Computed values

At the r²SCAN level, tetragonal Sn₅Au₄Rb [No. 82] shows a formation energy of -0.1 eV per atom.
At the VASP (PBEsol) level, Ga-doped Ge (10^17.9 cm⁻³) grown at 750 °C shows a log10 of the holes per cm³ of 18.81, an acceptor level of 0.00790 eV, a log10 of the solubility per cm³ of 20.87 and a supersaturation of -1.16 eV.
According to r²SCAN, hardystonite (ZnCa₂Si₂O₇) has a mean surface energy of the equilibrium shape of 1.07 J/m², a share of the equilibrium shape on its main form of face of 54 %, a flatness of the equilibrium shape of 1.45, an elongation of the equilibrium shape of 1, a sphericity of the equilibrium shape of 0.93 and a formation energy of a 5 nm particle of -2.887 eV per atom.
According to HSE06, orthorhombic Sm₂Pr₂O₄Se₃ [No. 38] (remark: 4f levels left out) has a theoretical least direct gap of 2.23 eV.
According to r²SCAN, hexagonal Pt₁₄Li₇Cs₂ [No. 174] has a volume of 20 Å³ per atom.
According to HSE06 multiphonon and radiative capture coefficients in Shockley-Read-Hall statistics, C in a 4 nm thick Ga₁₇In₁₉N₃₆ layer has a log10 of the SRH lifetime of -8.70 s.
At the vdW-DF3-opt2 level, FeOCl-type ZrNCl shows a net magnetic moment of 0.0 μB per atom.
At the r²SCAN level, Sr3Pd2As2 [Imm2] shows a theoretical band gap of 0.0 eV.
At the r²SCAN+rVV10 level, V2Mo2O11 [P-1] shows a volume of 13 Å³ per atom.
At the r²SCAN+rVV10 level, tetragonal Ga₂BeAs₂I₂ [No. 113] shows a volume of 26 Å³ per atom.
According to r²SCAN+rVV10, BaY2IrPt [Pmmn] has a volume of 29 Å³ per atom.
At the r²SCAN+rVV10 level, the (100) surface of cubic PbPd₂Yb [No. 225] shows a work function of 4.2 eV.
According to r²SCAN+rVV10, the (111) surface of cubic Rh₃Th [No. 221] has a surface energy of 2.1 J/m².
At the r²SCAN level, rhombohedral Nb₂CuLiS₄ [No. 166] shows a volume of 16 Å³ per atom.
Measurements on Ag (Fm-3m) find a mean surface energy of 1.086 J/m². At the r²SCAN level, the (101̄0) surface of 4H-Ag shows a surface energy of 1.0 J/m².
According to PBE, CsBa4Pt4Au [Cmc21] (no spin) has a formation energy of -0.6 eV per atom.
At the r²SCAN level, Ni4PbSn [I4/mmm] shows a volume of 16 Å³ per atom.
In experiments on AlP (cubic, F-43m), the formation enthalpy is -164.4 kJ/mol (298 K). At the r²SCAN+rVV10 level, wurtzite AlP [No. 186] shows a formation energy of -0.7 eV per atom.
Measurements on Mo5SiB2 (I4/mcm) find a density of 8.8 g/cm³ (T2, tetragonal D8). According to r²SCAN, Mo5SiB2 [I4/mcm] has a density of 8.74 g/cm³, an energy above competing phases of 2 meV/atom, a cohesive energy of 6.06 eV/atom and a states at Fermi level of 0.57 per eV per atom.
At the r²SCAN+rVV10 level, orthorhombic RhLaSi₂ [No. 63] shows a net magnetic moment of 0.0 μB per atom.
At the r²SCAN level, tetragonal Sn₂Pd₈As [No. 123] shows a formation energy of -0.5 eV per atom.
According to r²SCAN, monoclinic KVO₄H₂ [No. 4] has a volume of 14 Å³ per atom.
At the r²SCAN level, hexagonal Al₃Ti₁₀Ge₃ [No. 189] shows a density of 4.90 g/cm³, an energy above competing phases of 33 meV/atom, a cohesive energy of 4.86 eV/atom and a states at Fermi level of 0.40 per eV per atom.
According to PBEsol, tetragonal Rh₃Te [No. 139] has a density of 9.92 g/cm³ and a states at Fermi level of 1.26 per eV per atom.
According to RPBE, the (100) surface of HfZn [Pm-3m] has an adsorption energy of Cl by RPBE of -2.69 eV, an adsorption energy of OH by RPBE of -2.25 eV and an adsorption energy of Cl less that of OH by RPBE of -0.44 eV.
At the r²SCAN+rVV10 level, alpha-PtO₂ [No. 164] shows a theoretical least direct gap of 2.32 eV.
Experimentally, KNaSO4 (P3m1) has a volume of 13.96 Å³/atom (diffraction). According to r²SCAN, KNaSO4 [P3m1] has a volume of 14 Å³ per atom.
At the r²SCAN level, CePa4 [P4/nmm] shows a volume of 25 Å³ per atom.
According to r²SCAN, Ta3N5 [Cmcm] has a mean surface energy of the equilibrium shape of 1.31 J/m², a share of the equilibrium shape on its main form of face of 43 %, a flatness of the equilibrium shape of 1.06, an elongation of the equilibrium shape of 1.07, a sphericity of the equilibrium shape of 0.87 and a formation energy of a 5 nm particle of -1.130 eV per atom.
According to RPBE, the (100) surface of orthorhombic Ni₂Si has an adsorption energy of C by RPBE of 2.74 eV, an adsorption energy of O by RPBE of 0.14 eV and an adsorption energy of C less that of O by RPBE of 2.61 eV.
Measurements on BiNaO3 (R-3) find a band gap of 2.53 eV. At the HSE06 level, ilmenite BiNaO₃ shows a theoretical band gap of 2.6 eV.
According to a learned potential, on slabs that it relaxed and DFT didn't, RbNdTi2O6 [P4/mmm] has a mean surface energy of the equilibrium shape, from slabs that a learned potential relaxed and DFT didn't of 0.61 J/m², a share of the equilibrium shape on its main form of face, from slabs that a learned potential relaxed and DFT didn't of 42 %, a flatness of the equilibrium shape, from slabs that a learned potential relaxed and DFT didn't of 2.31, an elongation of the equilibrium shape, from slabs that a learned potential relaxed and DFT didn't of 1 and a sphericity of the equilibrium shape, from slabs that a learned potential relaxed and DFT didn't of 0.82.